Computed values

At the DFT (r2SCAN) level, a (10-11) slab of hexagonal LaIr3Ga2 [No. 191] shows a work function of 4.4 eV.
At the the study of adsorption in HSE06+D4 (starting from r²SCAN's structures) level, the (100) surface of Pd5S2 [C2/c] shows an energy change on hydrogen adsorption using the HSE06 hybrid functional with Grimme's D4 dispersion of -0.49 eV, an energy change on sulfur adsorption using the HSE06 hybrid functional with Grimme's D4 dispersion of -0.64 eV and a HSE06-D4 adsorption energy of H relative to that of S of 0.16 eV.
According to r²SCAN+rVV10, Bi3SbSe6 [P21/m] has a formation energy of -0.4 eV atom⁻¹.
At the DFT-PBEsol level, cubic Pd7Te [No. 225] shows a G of 36 GPa and an elastic modulus (E) of 102 GPa.
At the hybrid DFT (HSE06) level, NdHBr2 [P63/mmc] (remark: 4f levels left out) shows a calculated energy band gap of 4.6 eV.
According to r²SCAN+rVV10, monoclinic AgMnBr4 [No. 14] has a maximum atomic magnetic moment μ_max of 3.81 μB, a volume magnetization μ_0M of 0.00 T and a ferromagnetic stabilization energy relative to the lowest competing magnetic order of -8 meV per magnetic atom.
According to DFT (r2SCAN), a (101) slab of tetragonal FeCoAl2 [No. 123] has a work function of 4.5 eV.
At the r²SCAN+rVV10 level, tetragonal ZrCuSiAs [No. 129] shows a volume per atom of 16 Å^3/atom.
At the DFT-PBEsol level, full-Heusler Ni2NbGa shows a ρ of 9.01 g/cm3, a decomposition energy (negative if stable) of 40 meV/atom and a N(E_F) of 0.55 per eV per atom.
At the r²SCAN+U+rVV10 level, a (001) slab of monoclinic KGdCuO3 [No. 11] shows an IP of 3.8 eV.
At the the study of adsorption in HSE06+D4 (starting from r²SCAN's structures) level, a (20-1) slab of monoclinic DyCuGa [No. 12] shows an energy change on sulfur adsorption using the HSE06 hybrid functional with Grimme's D4 dispersion of -2.66 eV.
According to a learned potential, on slabs that it relaxed and DFT didn't, trigonal TlMo6O17 [No. 164] has an average surface energy of the equilibrium crystal shape from slabs relaxed with a machine-learned potential rather than DFT of 0.51 J/m^2, a surface area share of the dominant form in the equilibrium morphology (slabs relaxed by ML potential, not DFT) of 47 %, a flatness of the Wulff construction from slabs optimized with a machine-learned interatomic potential and not with DFT of 2.11, an elongation of the Wulff polyhedron based on surface slabs relaxed by a machine-learned force field instead of DFT of 1 and an ECS sphericity from MLFF-relaxed slabs without DFT relaxation of 0.80.
According to DFT (r2SCAN), rhombohedral Fe4CoAl2 [No. 166] has a G of 80 GPa and an elastic modulus (E) of 205 GPa.
According to DFT-PBEsol, tetragonal Y5CS4 [No. 87] has a bulk modulus K of 103 GPa.
At the RPBE level, the (102) surface of CoNiAl2 [P4/mmm] (remark: on (102), next to Al and Co) shows a RPBE energy barrier for N2 dissociation from the molecularly adsorbed state of 2.36 eV, a dissociative adsorption barrier of gas-phase N2 (RPBE) of 2.05 eV and a N2 dissociation TS energy (RPBE) of 2.051 eV.
According to r²SCAN+rVV10, orthorhombic SnP2O6 [No. 61] has a volume per atom of 15 Å^3/atom.
At the DFT (r2SCAN) level, monoclinic CdAl4O7 [No. 15] shows a calculated energy band gap of 3.8 eV.
At the r²SCAN+rVV10 level, In2S3 [R-3c] shows a volume per atom of 22 Å^3/atom. In the lab, In2S3 (R-3c) shows a volume of 21.83 Å³/atom (diffraction).
According to the study of doping limits (r²SCAN, against HSE06's band edges), monoclinic Y2O3 [No. 12] has an E_C − E_F at the n-type doping limit of -0.19 eV and a p-type Fermi level limit above E_v of 0.99 eV.
According to DFT (r2SCAN), rhombohedral Ti2FeCoSb2 [No. 160] has a magnetic moment per atom of 0.2 μB per atom.
At the DFT (r2SCAN) level, trigonal LaCuZnP2 [No. 156] shows a ρ of 5.66 g/cm3, a decomposition energy (negative if stable) of -32 meV/atom and a cohesive energy of 4.13 eV atom⁻¹.
According to DFT (r2SCAN), a (02-21) slab of rhombohedral Zr2Ti3Os [No. 166] has a surface energy per unit area of 2.1 J/m^2.
At the DFT-PBEsol level, orthorhombic LaZn3Ge [No. 63] shows a calculated energy band gap of 0.0 eV.
According to r²SCAN+rVV10, triclinic VSb3C8N8H20F24 [No. 1] has a G of 10 GPa and an elastic modulus (E) of 25 GPa.